DFT results

NbSSe, two-dimensional structure by DFT (PBE) → average distance from each atom to its closest neighbor 2.515 Å, thickness excluding van der Waals radii 3.416 Å, cell length a 3.409 Å, unit cell dimension b 17.72 Å, average nearest-neighbor distance at the 6-coordinate Nb site 2.549 Å
Ba<sub>2</sub>Ti<sub>2</sub>Se<sub>3</sub>Te<sub>3</sub> in P-6m2, under 2 GPa pressure by LAK (remark: doubtful) → DOS near E<sub>F</sub> (about ±0.2 eV) 0.376 states/eV per atom
zirconium vanadium nitride (ZrVN) in Pmn2<sub>1</sub> by r2SCAN meta-GGA → DOS near E<sub>F</sub> (about ±0.2 eV) 0.569 states/eV per atom
InGa2AlO6 in R3, +1% biaxial strain in the (0001) plane by SevenNet-0 (machine-learned potential) → V/N 10.5 Å^3/atom
Tb<sub>3</sub>NiSi<sub>2</sub>Ge in Pnma by DFT (PBE) (remark: 4f levels left out) → theoretical k-mesh bandgap (can be wider than the actual bandgap, values under 0.1 eV given as 0) 0.00 eV
VSe2, sheet, +2.4% biaxial strain in its plane by DFT (PBE) (remark: not the ground state) → spin polarization near the Fermi level 8.95 %, highest spin moment of any atom 0.893 μB, strain energy E<sub>s</sub> 6.677 meV/atom, average in-plane stress σ<sub>2D</sub> (+ tensile, − compressive) 1.358 N/m
ScGa2N3 in P3m1 by DFT (PBE) → theoretical smallest valence-to-conduction band gap at the same k-point 1.940 eV
alpha-nickel monosulfide in P6<sub>3</sub>/mmc, uniaxially strained by +2% along [1-100], zero transverse strain by DFT (PBE) → theoretical band gap 0.00 eV [experiment: unstrained NiS (hexagonal NiAs-type, low-temperature phase, P63/mmc): band gap 0.15 eV (single crystal, optical reflectivity)]
Sr<sub>2</sub>MgGe<sub>2</sub>O<sub>7</sub> melilite, +1% [001] uniaxial strain by DFT (PBE) → electron effective mass 0.40 m₀
barium strontium titanium oxide (Ba<sub>2</sub>SrTi<sub>3</sub>O<sub>9</sub>) in Pmm2, -0.5% [100] uniaxial strain by r2SCAN meta-GGA → V/N 12.6 Å^3/atom
Hf2Ti3N5 in R-3m, +2% biaxial strain in the (0001) plane by PW91 → theoretical band gap 0.00 eV
Al<sub>3</sub>P<sub>2</sub>As in I-4m2 by DFT-LDA → shear sound speed (polycrystalline) 3.944 km/s, Debye characteristic temperature from elastic data 474.7 K
Y3Sc2AlN6 in P3m1 by r2SCAN meta-GGA → theoretical band gap 0.56 eV
Li2AgBi in F-43m, +0.5% uniaxial strain along [001] by r2SCAN+D4 → theoretical band gap 0.00 eV
rutile niobium dioxide by r2SCAN meta-GGA → DOS near E<sub>F</sub> (about ±0.2 eV) 0.472 states/eV per atom
Au4Cu2Pd3Sn3 in P3m1 by DFT-LDA → DOS near E<sub>F</sub> (about ±0.4 eV) 0.541 states/eV per atom